DFT results

When germanium oxide (space group I4_1/amd, No. 141) is calculated with r²SCAN, the computed band gap is 3.14 eV. As measured, GeO2 (rutile, P42/mnm) has a band gap of 4.68 eV. When HfZrS4 (space group P-3m1) (1 + 1 superlattice) is calculated with PBE0@PBE (remark: doubtful: the step to a band edge, which was taken from another method's bands, may not hold here), the computed band gap is 2.31 eV. When Mg2CaSb2 (space group P-3m1, No. 164) is calculated with WC, the computed band gap is 0.71 eV. When PdGe (space group P63/mmc) is calculated with WC, the computed band gap is 0.00 eV. When NbTaLiNaO6 (space group R3, No. 146) (1 + 1 superlattice) is calculated with LDA, the computed band gap is 3.29 eV. When a 2D sheet of tantalum diselenide (two layers, parallel, Se over a hollow) is calculated with SCAN, the computed band gap is 0.00 eV. We ran PBE on IrCo (space group P-6m2, No. 187) (3 + 3 superlattice) and found that its computed band gap is 0.00 eV. When a sheet of InS (two layers, parallel, S over S) is calculated with MS2, the computed band gap is 1.88 eV. When MgCdHgTe3 (space group Imm2) is calculated with rev-vdW-DF2, the computed band gap is 0.51 eV. When Bi4O4TeS (space group P4/nmm, No. 129) (2 + 2 superlattice) is calculated with PBEsol, the computed band gap is 0.00 eV. When NbTiC (space group P3m1, No. 156) is calculated with RPBE, the computed band gap is 0.00 eV. We ran HSE06@PBE on a 2D sheet of Bi2SeTe2 (two layers, parallel, Te over Se) and found that its computed band gap is 1.00 eV. When a sheet of InGaS2 (two layers, parallel, S over a hollow) is calculated with r²SCAN, the computed band gap is 1.88 eV. We ran HSE06 on diamond cubic Si (space group Fd-3m) and found that its computed band gap is 1.18 eV. Measurements on it find a band gap of 1.1 eV (diamond cubic). When a 2D sheet of Ga2TeSe is calculated with HSE06, the computed band gap is 2.06 eV. When AlInN2 (space group I-42d, No. 122) is calculated with PBE0@PBE, the computed band gap is 2.98 eV. Experiment gives Al0.5In0.5N (alloy, wurtzite, P63mc) an optical gap of 2.56 eV (film, sputtered on sapphire, degenerate n-type 10^20-10^21 cm-3, Burstein-Moss shifted). When WMoS3Se (space group P3m1, No. 156) (1 + 1 superlattice) is calculated with HSE06@PBE, the computed band gap is 1.21 eV. We ran HSE06 on AlSbO4 (space group P63mc) and found that its computed band gap is 4.38 eV. We ran PBE on WC-type tantalum mononitride and found that its computed band gap is 0.00 eV. In experiments on TaN (ε, hexagonal, P-62m), the band gap is 0 eV (a metal, no gap). We ran r2SCAN+D3(BJ) on SbTaC2 (space group P6_3mc, No. 186) and found that its computed band gap is 0.00 eV. We ran r²SCAN on AlAgSeS (space group I2_12_12_1, No. 24) (1 + 1 superlattice) and found that its computed band gap is 2.11 eV. We ran PBEsol on Al2CuNi (space group P4/mmm, No. 123) and found that its computed band gap is 0.00 eV. When AlInAsSb (space group Pmm2, No. 25) is calculated with PBE0, the computed band gap is 1.58 eV. We ran PBE on MnP-type rhodium silicide and found that its computed band gap is 0.00 eV.